DFT results

Compound  Symmetry  System  observed  Method  Remark  Result
HfTiO$_{4}$  P-4m2  -  -  r2SCAN meta-GGA  -  volume 10.5 Å³ per atom
Pb$_{2}$TiSnO$_{6}$  Pmm2  +2.25% shear strain between [100] and [001]  -  GGA-PBEsol  -  theoretical bandgap 2.18 eV
Ge$_{2}$Sc$_{2}$Te$_{5}$  Cm  -  -  MACE-MPA-0 (machine-learned potential)  without LO-TO splitting  highest Γ-point phonon frequency 181 cm^-1
Mo$_{3}$Fe$_{3}$Al$_{2}$C$_{2}$  P-4m2  -  -  GGA-PBE  -  volume 12.7 Å³ per atom
PdAu$_{4}$  C2/m  +3% biaxial strain in the (010) plane, other dimensions held  -  GGA-PBEsol  -  mean nearest-neighbor separation 2.876 angstrom; shortest center-to-vertex distance in the Pd coordination polyhedron 2.874 angstrom; longest Pd bond length in the first coordination shell 2.956 angstrom
CuBiO$_{2}$  P3m1  -  -  GGA-PBE  -  theoretical bandgap 0.94 eV
Dy2Co3Ge5  C2/c  -  -  GGA-PBE  -  a-axis lattice constant 11.06 angstrom; lattice parameter b 11.79 angstrom; c-axis lattice parameter 5.739 angstrom; interaxial angle β in the conventional cell 119.3 degrees
SnSi$_{2}$  C2/m  on the lattice of GeSi2  -  vdW-DF  -  DOS within ~0.4 eV of E$_{F}$ 0.108 states/eV per atom
wurtzite AlN  -  -  band gap = 6.0 eV (hexagonal)  GW (G₀W₀@PBE)  -  theoretical E$_{g}$^dir 5.645 eV
CoBr$_{2}$  -  freestanding sheet  -  DFT-LDA  -  magnetic moment per atom 0.96 μ_B/atom
Mg$_{3}$CdO$_{4}$  C2/m  -  -  GGA-PBEsol  -  theoretical E$_{g}$^dir 2.695 eV
Mg$_{3}$Hg$_{2}$ZnS$_{6}$  P3m1  -  -  GGA-PBE  -  volume 23.8 Å³ per atom
Hg$_{5}$S$_{4}$Se  R3m  -  -  GGA-PBE  -  E$_{f}$ -0.30 eV/atom
NiZr  Pm-3m  -  NiZr (Cmcm): volume = 16.65 Å³/atom (diffraction)  r2SCAN meta-GGA  -  volume 16.3 Å³ per atom
RuZr$_{2}$N$_{3}$  P-3m1  -  -  PET-OMAD-S (machine-learned potential)  -  E$_{f}$ -1.23 eV/atom
GeSnO$_{3}$  Amm2  -  -  GW (G₀W₀@PBE)  -  theoretical E$_{g}$^dir 3.210 eV
Cr$_{2}$F$_{3}$Cl$_{3}$  -  freestanding sheet, +2.4% uniaxial strain in its plane, at right angles to a shortest lattice vector, other dimensions held  -  GGA-PBEsol  -  mean nearest-neighbor separation 2.094 angstrom; vertical distance between the top and bottom atoms 2.328 angstrom; shortest center-to-vertex distance in the Cr coordination polyhedron 1.964 angstrom; longest Cr bond length in the first coordination shell 1.971 angstrom
beta-Co  -  -  bulk modulus = 187 GPa (fcc)  DFT-LDA  -  bulk modulus B 269 GPa
TiWCN  P3m1  -  -  GGA-PBEsol  -  magnetic moment per atom 0.15 μ_B/atom
Ta2PdS6  C2/m  -  -  DFT-LDA  -  DOS within ~0.2 eV of E$_{F}$ 0.148 states/eV per atom
AuZn$_{2}$  I4/mmm  +2.25% uniaxial strain along [110]  -  LAK  -  theoretical bandgap 0.00 eV
InBP$_{2}$  P-6m2  -  -  rev-vdW-DF2  -  volume 23.1 Å³ per atom
Li$_{5}$Fe$_{2}$Mn$_{5}$O$_{12}$  C2  -  -  PBE+U  -  E$_{f}$ -2.04 eV/atom
HfZrGe$_{2}$O$_{8}$  Cm  -  -  r2SCAN meta-GGA  -  m$_{h}$* (harmonic average over directions) 3.405 m0